DFT results

Formula	Space group	System	Method	Remark	Result	expt.
HfTi2N2O	I4mm	(110) surface, 8.6 Å film	LDA	-	electron work function 2.7 eV	-
InGaSe2	P3m1	sheet, 2 layers	PBE+D3	doubtful	electron affinity χ 4.9 eV	-
wurtzite LiF	P63mc	O substituting for F, 1 in 18	PBEsol	-	total magnetic moment per cell 1 Bohr magnetons; largest local spin magnetic moment μ<sub>spin</sub> 0.699 Bohr magnetons	-
Ga<sub>2</sub>N<sub>4</sub>ScY	#111	-	PBEsol	-	lattice parameter a 4.779 Å; c lattice constant 4.767 Å; D<sub>calc</sub> 5.024 g/cm^3; mean nearest-neighbor separation 2.035 Å; average distance from Y to its 4 nearest neighbors 2.198 Å	-
CoNiSi<sub>4</sub>	#166	Ge<sub>Si</sub> center (10-fold site), 1 in 16	rSCAN	doubtful: it includes the strain energy of another functional's geometry	ΔE<sub>sub</sub> 0.8 eV	-
ordered Mg<sub>0.5</sub>Cd<sub>0.25</sub>Zn<sub>0.25</sub>S	#160	Mg<sub>Zn</sub><sup>×</sup> center, 32-atom cell	r²SCAN	-	average outward movement of the atoms coordinating the defect site 0.067 Å; largest atomic shift in the host crystal 0.073 Å	-
ordered Hf<sub>0.5</sub>Zr<sub>0.5</sub>Cl<sub>4</sub>	#3	-	r²SCAN	doubtful: it includes the strain energy of another functional's geometry	mixing enthalpy with respect to P2/c HfCl<sub>4</sub> and P2/c ZrCl<sub>4</sub> -0.197 meV/atom	-
bismite (bismuth(III) oxide)	-	(010) facet, 12.1 Å film	rSCAN	-	ionization potential 5.3 eV	-
La<sub>2</sub>MoN<sub>4</sub>Ti	#187	Va<sub>Mo</sub><sup>×</sup> center, 32-atom cell	r²SCAN	-	mean density of states in a window of roughly ±0.4 eV centred on E<sub>F</sub> 0.337 states/eV per atom	-
zincblende Si<sub>0.5</sub>Sn<sub>0.5</sub>	-	-	PBEsol	-	cell volume per atom 27 A^3/atom	-
CHf<sub>2</sub>N	#123	Cl<sub>N</sub> center, 1 in 8	SevenNet-l3i5 (machine-learned potential)	-	ΔE<sub>sub</sub> 3.1 eV	-
B1 hafnium mononitride	-	S<sub>N</sub> center, 1 in 16	r²SCAN	doubtful: it includes the strain energy of another functional's geometry	ΔE<sub>sub</sub> 3.2 eV	-
1T-hafnium disulphide	-	2D sheet, 4 layers	optB88-vdW	-	electron affinity χ 5.4 eV	-
(11-20) GaInS<sub>3</sub> surface	#161	9.5 Å film	optB88-vdW	-	calculated bandgap 1.0 eV	bulk GaInS3 (P61): band gap 2.73 eV (imaging spectroscopic ellipsometry)
ordered W<sub>0.5</sub>Mo<sub>0.5</sub>O<sub>3</sub>	#103	Ta<sub>W</sub> center, 1 in 4	RPBE	doubtful: the moment doesn't fit the electron count, so bands are partly filled on this k-mesh	calculated energy gap between occupied and unoccupied states 0.000 eV	-
ordered Zr<sub>0.5</sub>Ti<sub>0.5</sub>Ge	#51	Ge<sub>Zr</sub><sup>×</sup> center, 32-atom cell, from the pure elements	PBE	doubtful: it includes the strain energy of another functional's geometry	formation energy E<sub>f</sub> 2.3 eV	-